Computed values

With HSE06, we obtain for monoclinic ordered In₀.₂Al₀.₈P₀.₄Sb₀.₆ in No. 8 a volume of 26.3 Å³ per atom.
In the lab, In2RuLi (Fm-3m) shows a volume of 16.69 Å³/atom (diffraction). With vdW-DF, we obtain for cubic In₂RuLi in No. 225 a volume of 18.4 Å³ per atom.